Computed values

Formula, Space group, Case, Method, Cell volume per atom [Å³/atom], lab value
Bi2O2Se, I4/mmm, -, PW91, 19.5, volume 18.49 Å³/atom (diffraction)
As2 Ca2 O1 Sr2, Cmm2, "biaxial ε∥ = -1%, (100) plane", PET-OMAD-S (machine-learned potential), 24.1, -